K4O6SbTa (space group #143)
functional: HSEsol
computed smallest direct gap: 4.189 eV

ordered W0.5Mo0.5Te2 (space group #6)
functional: HSE
computed band gap: 0.00 eV

barium titanium tin oxide (Ba2TiSnO6) (space group #123), -2.25% biaxial strain in the (110) plane, other dimensions held
functional: GGA-PBEsol
remark: doubtful
energy relative to the unstrained cell: 18.85 meV/atom

AsGa4N3 (space group #156)
functional: r2SCAN+rVV10
density of states within about 0.2 eV of the Fermi level: 0.097 states/eV per atom

Au2Ag3In5Sn2 intermetallic (space group #8), -1% biaxial strain in the (001) plane
functional: GGA-PBEsol
volume: 21.6 Å³ per atom

ThAu2 intermetallic (space group #191)
functional: r2SCAN+rVV10
volume: 22.3 Å³ per atom
lab value: volume = 22.25 Å³/atom (diffraction)

tin fluoride (SnF4) (space group #13)
functional: PBE+D3(BJ)
computed band gap: 3.45 eV

rutile O2Sn (space group #136), +2% biaxial strain in the (001) plane
functional: GGA-PBE
remark: doubtful
energy relative to the unstrained cell: 7.446 meV/atom

indium aluminum phosphide (InAl5P6) (space group #8)
functional: GW (G0W0@PBE)
computed smallest direct gap: 2.684 eV

Cs3CdCl5 (space group I4/mcm)
functional: RPBE
remark: doubtful
hole mass (harmonic mean over directions): 2.683 m_e

osmium ruthenium phosphide (OsRu3P8) (space group #12)
functional: GGA-PBEsol
formation energy: -0.68 eV per atom

ordered InSe0.75S0.25 (space group #156)
functional: r2SCAN+D4
computed smallest direct gap: 0.812 eV

AlSbO4 (space group P3121), -1.5% biaxial strain in the (0001) plane
functional: GGA-PBE
volume: 16.0 Å³ per atom

AuCuSn2 (space group Pnnm), -1.5% biaxial strain in the (100) plane
functional: GGA-PBE
density of states within about 0.2 eV of the Fermi level: 0.332 states/eV per atom
energy relative to the unstrained cell: 4.445 meV/atom
mean in-plane stress, positive in tension: -2.127 GPa

Al3As3Ga2N2 (space group #160)
functional: r²SCAN
density of states within about 0.2 eV of the Fermi level: 0.066 states/eV per atom

ScSbSe2Te, sheet
functional: GGA-PBEsol
mean in-plane Young's modulus of the sheet: 66.21 N/m

GeN4Si2 (space group #9), -0.75% biaxial strain in the (001) plane
functional: GGA-PBEsol
volume: 10.0 Å³ per atom

Mg2CdZnSe4 (space group Cm)
functional: MACE-MPA-0 (machine-learned potential)
volume: 27.0 Å³ per atom

Mo4S4Se3Te (space group #156), +1.5% biaxial strain in the (0001) plane
functional: PBE+D3(BJ)
strain normal to the (0001) plane: -0.542 %

CSi14Sn (space group #111)
functional: GFN1-xTB (tight binding)
remark: without LO-TO splitting
highest zone-center phonon: 512 cm⁻¹

ordered In0.4Ga0.6N (space group #160)
functional: GFN1-xTB (tight binding)
volume: 14.5 Å³ per atom

Li2MnV3O8 (space group R3m)
functional: GGA-PBE
formation energy: -2.22 eV per atom

Cd3Pb2S4Se (space group #44), +1.5% biaxial strain in the (001) plane, other dimensions held
functional: GGA-PBEsol
hole mass (harmonic mean over directions): 0.951 m_e
energy relative to the unstrained cell: 3.290 meV/atom
mean in-plane stress, positive in tension: 1.353 GPa

ordered TiSi0.75Ge0.25 (space group #10)
functional: GGA-PBEsol
volume: 14.6 Å³ per atom

MnCoNi6 intermetallic (space group #25)
functional: MEAM (force field)
bulk modulus: 187 GPa

Cu3Au-type CdPt3
functional: GGA-PBE
elastic constant C44: 71.81 GPa
transverse speed of sound in a polycrystal: 1.737 km/s
elastic Debye temperature: 229.2 K

AsF6Tl (space group #148)
functional: PBE0@PBE
computed smallest direct gap: 7.188 eV

ScTaFe2 intermetallic (space group #225), on the lattice of TiTaFe2
functional: r²SCAN
magnetic moment: 0.00 μB per atom

manganese gold phosphide (MnAuP) (space group #189)
functional: GGA-PBE
density: 9.517 g/cm³
mean distance to the nearest neighbour: 2.468 Å
lattice constant a: 6.791 Å
lattice constant c: 3.708 Å
mean distance from the Au site to its 4 nearest neighbours: 2.564 Å

calcium lead titanium oxide (CaPbTi2O6) (space group #25), on the lattice of SrPbTi2O6
functional: GGA-PBE
static dielectric constant: 23.3
lab value: Ca0.50Pb0.50TiO3 (alloy): static permittivity = 525 (298 K, approximate, ~80 nm thick polycrystalline film)

CHfNNb (space group #123), on the lattice of TiNbCN
functional: GGA-PBEsol
density of states within about 0.2 eV of the Fermi level: 0.304 states/eV per atom
mean Fermi velocity: 8.956 10⁵ m/s

ordered SnS0.5Te0.5 (space group #166)
functional: GGA-PBEsol
shear modulus (Hill average): 30.80 GPa
Young's modulus (Hill average): 77.50 GPa
elastic constant C11: 94.27 GPa
elastic constant C12: 28.64 GPa
elastic constant C13: 40.90 GPa
elastic constant C33: 72.29 GPa